Calculated properties

In experiments on ZrSiO4 (I41/amd), the volume is 10.94 Å³/atom (diffraction). When zirconium(IV) silicate (space group P-4m2, No. 115) is calculated with MACE-MPA-0 (machine-learned potential), the cell volume per atom is 10.6 Å³ per atom.
When Al2GaN3 (space group P3m1, No. 156) is calculated with DFT-PBEsol, the harmonic average of the effective mass of holes over crystal directions is 0.719 m_0.
We ran DFT-r2SCAN on CrMoO6 (space group P4/mmm, No. 123) (at a pressure of 7.5 GPa) and found that its cell volume per atom is 12.3 Å³ per atom.
We ran PBE+D4 on In2SeS (space group P-6m2) and found that its min. optical phonon freq. at Γ (imag. as negative) is 20.36 cm-1.
When PtNi3GeSi3 (space group Pm) (+2.4% biaxial strain in the (010) plane) is calculated with DFT (LDA), the computed band-gap energy is 0.00 eV.
We ran DFT-PBE on Cl2CuLi (space group R-3m, No. 166) and found that its enthalpy of formation is -1.02 eV atom⁻¹.
When SnTe2Zn (space group Pmn21, No. 31) is calculated with HSE06@PBE, the computed band-gap energy is 0.53 eV.
In the lab, RuAs2 (Pnnm) shows an optical gap of 0.8 eV (powder, 295 K, approximate, diffuse reflectance). We ran PBEsol0 on marcasite-type RuAs2 (space group Pnnm) and found that its computed band-gap energy is 1.72 eV.
We ran DFT-PBEsol on rock-salt europium sulphide (space group Fm-3m, No. 225) (under uniaxial strain of +0.8% in the [111] direction) and found that its Fermi velocity averaged over the Fermi surface is 1.484 10⁵ m/s and its largest on-site spin moment is 6.750 Bohr magnetons.
Measurements on CdS (phase not stated) find a band gap of 2.4 eV (direct, bulk). When rock-salt cadmium monosulfide (space group Fm-3m, No. 225) is calculated with DFT-HSE06, the computed band-gap energy is 1.22 eV.
Experimentally, ZnO (P63mc) has a C44 of 42.47 GPa (hexagonal, single crystal, 298 K). When wurtzite zinc monoxide is calculated with PET-OMat-S (machine-learned potential), the c44 is 41.28 GPa.
When Bi2Br2MoW (space group P-6m2, No. 187) is calculated with DFT (LDA), the magnetization M is 0.02 Bohr magnetons per atom.
When 4H hexagonal metallic silver is calculated with PBE+D3(BJ) (remark: doubtful: it includes the strain energy of another functional's geometry), the total energy with respect to the body-centered cubic phase is -29.95 meV per atom.
When AgAlNi2 (space group F-43m, No. 216) is calculated with LAK, the density of electronic states g(E) within roughly 0.2 eV on either side of the Fermi level is 0.598 states/eV per atom and the Fermi velocity averaged over the Fermi surface is 5.547 10⁵ m/s.
We ran rSCAN on w-aluminium nitride and found that its min. optical phonon freq. at Γ (imag. as negative) is 250.9 cm-1.
When As3Ga3In2P2 (space group Cm, No. 8) (+1.5% (010) biaxial strain) is calculated with MACE-MPA-0 (machine-learned potential), the cell volume per atom is 25.3 Å³ per atom.
We ran GFN1-xTB (tight binding) on NbS2Se2W (space group P3m1, No. 156) and found that its min. optical phonon freq. at Γ (imag. as negative) is 15.03 cm-1.
When CrN3NbW (space group R32, No. 155) is calculated with HSE03, the magnetization M is 0.34 Bohr magnetons per atom.
We ran vdW-DF-cx on Br6CsRbSn2 (space group P4/mmm, No. 123) (remark: doubtful: it includes the strain energy of another functional's geometry) and found that its enthalpy of formation is -1.52 eV atom⁻¹.
We ran DFT-PBE on ordered Hf0.6Zr0.4N (space group C2/m, No. 12) (under uniaxial strain of -2.4% in the [001] direction) and found that its cell volume per atom is 11.7 Å³ per atom.
We ran HSE06@PBE on Al2CaHfO6 (space group Imm2, No. 44) and found that its computed E_g (direct) is 6.013 eV.
When ordered Ta0.5Nb0.5P (space group Pc, No. 7) (+3% (001) biaxial strain) is calculated with SevenNet-l3i5 (machine-learned potential), the strain energy E_s is 32.39 meV per atom and the direction-averaged in-plane stress σ_ip (positive for tension) is 10.54 GPa.
We ran optB88-vdW on CdI2-type platinum(IV) selenide (under uniaxial strain of -3% in the [1-100] direction) (remark: doubtful: it relaxed to a cell whose proportions differ from the given one's by over 8%) and found that its density of electronic states g(E) within roughly 0.2 eV on either side of the Fermi level is 0.152 states/eV per atom, its strain energy E_s is 6.945 meV per atom and its longitudinal stress in uniaxial tension (+) or compression (−) is -3.363 GPa.
When a freestanding sheet of InSbTe3 (+0.75% equibiaxial in-plane strain) is calculated with DFT-PBE (remark: doubtful), the electron affinity χ is 4.58 eV.